Simulation summary

uranium dinitride (111) [Fm-3m], 15.1 Å film / rSCAN / ionization potential 5.66 eV
In1 Sb1 Se5 Sn2 [Cmc2₁], two-dimensional crystal, 2 layers / r²SCAN+rVV10 / calculated bandgap energy 1.05 eV
Nb1 Si6 Ta1 W1 (100) [Fmm2], 4.6 Å film / r²SCAN / ⟨dNN⟩ 2.535 Å / z_max − z_min of the slab's atomic positions 2.779 Å / shortest interatomic distance d_min 2.505 Å
quaternary Heusler CrFeCoGe (110), 8.0 Å film / PBEsol (remark: doubtful) / total magnetic moment per atom 0.42 μB per atom
Al1 In2 Sb3 (010) [Cm], 5.8 Å film / HSE12s+SOC / work function φ 4.35 eV
Ba5CaMg4 [P4/mmm], Ag substituting for Mg (site 2 of 2), 1 in 16 / BEEF-vdW (remark: doubtful: it includes the strain energy of another functional's geometry) / substitution energy E_sub -0.38 eV
barium metavanadate (010) [P2₁/c], 7.9 Å film / LDA+U / calculated bandgap energy 2.61 eV
Al4 Ir1 Pd3 [R3], neutral iridium monovacancy (V_Ir), 32-atom cell, from the pure elements / MACE-MPA-0 (machine-learned potential) / formation energy 2.22 eV
Al2 Ga2 P1 Sb3 [Pmm2] / GAM (remark: doubtful: the gap is so narrow that the bands may be inverted) / effective mass of electrons 0.04 m_e
LiInSe2 [I41/amd] / PBEsol / elastic stiffness coefficient c44 25.41 GPa / ν_VRH 0.230 / speed of sound (longitudinal, polycrystalline) 3.906 km s⁻¹ / S-wave velocity of the polycrystalline material 2.314 km s⁻¹ / θD^el 274.6 K [observed: LiInSe2 (Pna21): Debye temperature = 265 K (calorimetric, adiabatic microcalorimetry from 2 K)]
Mg1 P1 Sn1 [R-3m] / PBEsol / average volume per atom 26.2 A^3/atom
Ca1 O4 V2 [Cmcm], nickel incorporated on the vanadium sublattice (Ni_V), 1 in 12 / PBEsol (remark: doubtful: the cells may be in different spin or electronic states, so their differences needn't come from the stated change) / spin polarization ratio near the Fermi energy 0.59 % / net spin magnetisation per cell 3.88 μ_B / highest spin moment of any atom 1.394 μ_B
Co1 Ge1 Mn1 [P6₃/mmc], molybdenum incorporated on the cobalt sublattice (Mo_Co), 1 in 12 / r²SCAN (remark: doubtful) / substitution energy E_sub 1.15 eV
In4NP3 [Amm2], Si substituting for In (next to 4 P), 1 in 16 / HSE06 (remark: doubtful: it includes the strain energy of another functional's geometry) / substitution energy E_sub -0.72 eV
Ge1 N8 Si3 Sn2 [R3m], antimony incorporated on the tin sublattice (Sb_Sn) (4-fold site), 1 in 4 / r²SCAN+rVV10 (remark: doubtful: it includes the strain energy of another functional's geometry) / substitution energy E_sub 2.32 eV
dititanium carbide, (100)-oriented film, about 10 Å thick / rMS-RPBEl / DOS within ~0.2 eV of EF 0.870 states/eV per atom
Co1 Ga1 Ge1 [F-43m] / LDA (remark: doubtful: it includes the strain energy of another functional's geometry) / formation energy per atom -0.17 eV per atom
ScGaAl [P-6m2] / PBEsol / DOS within ~0.4 eV of EF 0.367 states/eV per atom
Cd8 S1 Se1 Te6 [R3m], neutral sulfur-on-tellurium antisite defect (S_Te) (site 3 of 6), 48-atom cell / PBEsol / calculated energy separation between the highest filled and lowest empty states 0.200 eV
Hf3 Pt4 Si4 [C2/m], antimony incorporated on the silicon sublattice (Sb_Si) (next to 3 Hf and 6 Pt), 1 in 12 / r²SCAN / DOS within ~0.4 eV of EF 0.309 states/eV per atom
Cd1 Hg1 S1 Se1 (11-20) [P3m1], 4.2 Å film / LDA / electron affinity χ 4.01 eV
β-molybdenum monoboride (100) [Cmcm], 9.4 Å film / vdW-DF3-opt2 / calculated bandgap energy 0.00 eV [observed: bulk MoB (β, Cmcm): band gap = 0 eV (metallic, no gap)]
ScPdSi [P-6m2], (11-20) surface, 10.6 Å film / PBEsol (remark: doubtful: the cells may differ in a second way, such as a distortion that only some of them made, so their differences needn't come from the stated change) / work function φ 4.22 eV
ordered Mg₀.₅Zn₀.₅Se [Cm], neutral magnesium monovacancy (V_Mg) (site 2 of 4), 32-atom cell, from the pure elements / BEEF-vdW (remark: doubtful: it includes the strain energy of another functional's geometry) / formation energy 4.63 eV